Task: estimate the SCAN result for SnN2 in Pa-3, #205.
Answer: average volume per atom 11.0 Å3/atom

Q: What does PET-OMat-S+D3(BJ) (machine-learned potential) give for ordered Cd0.75Zn0.25S0.25Te0.75 in R3m, #160?
A: The average volume per atom is 30.5 Å3/atom.

Task: estimate the Stillinger-Weber (force field) result for Cd2STe in R3m.
Answer: average volume per atom 29.1 Å3/atom

Task: estimate the PBEsol result for Ti3Ir2AuGa2Al in Amm2, #38.
Answer: average volume per atom 15.2 Å3/atom

Task: estimate the r2SCAN result for TaNbVN3 in Cm, #8.
Answer: average volume per atom 10.1 Å3/atom

Q: What does HSE06 give for ordered Ta0.5Nb0.5P in Pmm2, #25?
A: The average volume per atom is 15.6 Å3/atom.

Measurements on unstrained CaGe2O5 (P-1) find a volume of 11.35 Å³/atom (diffraction).
Task: estimate the r2SCAN result for CaGe2O5 in P-1 (+2% biaxial strain in the (100) plane).
Answer: average volume per atom 11.7 Å3/atom

Q: What does PET-OMat-S+D3(BJ) (machine-learned potential) give for Zr2PbGeS6Se2 in Cm (at 3 GPa)?
A: The average volume per atom is 20.9 Å3/atom.

Q: What does PBEsol give for ordered Hf0.5Zr0.5GeO4 in Cm, #8 (at 20 GPa)?
A: The average volume per atom is 11.2 Å3/atom.

Q: What does PBEsol give for SrCuNiZn2 in Cmcm, #63?
A: The average volume per atom is 17.6 Å3/atom.

Measurements on unstrained BaNiO3 (P63/mmc) find a volume of 13.20 Å³/atom (diffraction).
Q: What does r2SCAN give for 2H-BaNiO3 in P63/mmc (+1% biaxial strain in the (0001) plane)?
A: The average volume per atom is 13.4 Å3/atom.

Q: What does SevenNet-l3i5 (machine-learned potential) give for ScPt2Ni in Cmmm, #65?
A: The average volume per atom is 15.1 Å3/atom.

Q: What does SevenNet-l3i5 (machine-learned potential) give for V4GaGe in P4/mmm (+1% biaxial strain in the (001) plane)?
A: The average volume per atom is 14.0 Å3/atom.

Q: What does vdW-DF-C09 give for CsKPbF6 in P3m1, #156?
A: The average volume per atom is 16.9 Å3/atom.

Task: estimate the r2SCAN+SOC result for Li2ZnGeTe4 in I-4, #82.
Answer: average volume per atom 30.0 Å3/atom

Q: What does PBEsol give for KAuSe2O8 in P-1, #2?
A: The average volume per atom is 18.5 Å3/atom.

Q: What does HSE06 give for Sr2Au3Ge in R-3m, #166 (ε_biax = +1.5% in the (0001) plane)?
A: The average volume per atom is 23.3 Å3/atom.

Task: estimate the MS-PBEl result for RhCu2Al in F-43m, #216.
Answer: average volume per atom 12.6 Å3/atom

Task: estimate the HSE06 result for MoNi in Pmma.
Answer: average volume per atom 12.7 Å3/atom

Q: What does PBEsol give for MgZn2S3 in I-4m2, #119 (at 2 GPa)?
A: The average volume per atom is 19.8 Å3/atom.

Task: estimate the PBEsol result for TaCr2N in Cmmm, #65.
Answer: average volume per atom 11.4 Å3/atom

Task: estimate the PBEsol result for K3Bi3TeS2Se3 in Cm.
Answer: average volume per atom 29.7 Å3/atom

Q: What does PBEsol give for CaLa2Ni2 in P2/m, #10?
A: The average volume per atom is 25.4 Å3/atom.

Task: estimate the r2SCAN+D3(BJ) result for AgCuHgSnS4 in I-4, #82 (ε_biax = +0.5% in the (100) plane).
Answer: average volume per atom 22.6 Å3/atom

Task: estimate the PET-OMat-S (machine-learned potential) result for MgZn2O3 in I-4m2, #119.
Answer: average volume per atom 12.3 Å3/atom

Q: What does optB86b-vdW give for HfRhPtAl in I-4m2, #119?
A: The average volume per atom is 15.8 Å3/atom.

Task: estimate the HSE06 result for ScAgSe2 in C2/m, #12.
Answer: average volume per atom 23.9 Å3/atom

Task: estimate the PBEsol result for PtZn3 in P6_3/mmc, #194.
Answer: average volume per atom 13.8 Å3/atom

Task: estimate the r2SCAN+D3(BJ) result for ordered In0.25Ga0.5Al0.25P in P-4m2, #115.
Answer: average volume per atom 21.3 Å3/atom

Q: What does r2SCAN give for Mg6TiO8 in Fm-3m, #225 (-1.5% [001] uniaxial strain)?
A: The average volume per atom is 9.9 Å3/atom.

Task: estimate the r2SCAN result for ordered Sn0.5Ge0.5Se0.5Te0.5 in R3m, #160 (ε_biax = +3% in the (0001) plane).
Answer: average volume per atom 28.9 Å3/atom

Task: estimate the EAM (force field) result for MoFe3 in I4/mmm, #139 (remark: doubtful: it relaxed to a cell whose proportions differ from the given one's by over 8%).
Answer: average volume per atom 12.5 Å3/atom